{"compound": "tetragonal Co2GeNi", "space_group": "P4/mmm", "method": "DFT (r2SCAN)", "calculated band gap E_g [eV]": 0.00}
{"compound": "stibnite S3Sb2", "method": "hybrid DFT (HSE06)", "calculated band gap E_g [eV]": 1.82, "observed": "band gap 1.7 eV (orthorhombic stibnite, single crystal, optical absorption)"}
{"compound": "tetragonal Ba5P2Sb", "space_group": "I4/mcm", "method": "r2SCAN+rVV10", "calculated band gap E_g [eV]": 0.00}
{"compound": "rhombohedral FrTbTe2", "space_group": "R-3m", "method": "hybrid DFT (HSE06)", "remark": "4f levels left out", "calculated band gap E_g [eV]": 1.86}
{"compound": "hexagonal Ni2SnTe", "space_group": "P-6m2", "method": "hybrid DFT (HSE06)", "calculated band gap E_g [eV]": 0.00}
{"compound": "CsCl-type AuCs", "space_group": "Pm-3m", "method": "hybrid DFT (HSE06)", "calculated band gap E_g [eV]": 1.17, "observed": "optical gap 2.6 eV (optical absorption)"}
{"compound": "triclinic H6HgK2Zn2", "space_group": "P-1", "method": "hybrid DFT (HSE06)", "calculated band gap E_g [eV]": 3.60}
{"compound": "orthorhombic FeNa2S2", "space_group": "Ibam", "method": "hybrid DFT (HSE06)", "calculated band gap E_g [eV]": 2.27}
{"compound": "rhombohedral Co2Te3", "space_group": "R-3c", "method": "DFT (r2SCAN)", "calculated band gap E_g [eV]": 0.00}
{"compound": "rhombohedral AgBr6Na2Pm", "space_group": "R3", "method": "hybrid DFT (HSE06)", "remark": "4f levels left out", "calculated band gap E_g [eV]": 4.47}
{"compound": "monoclinic Cu2RhSSe2", "space_group": "C2/m", "method": "DFT (r2SCAN)", "calculated band gap E_g [eV]": 0.00}
{"compound": "K2NaLuP2", "space_group": "Ibam", "method": "hybrid DFT (HSE06)", "calculated band gap E_g [eV]": 2.20}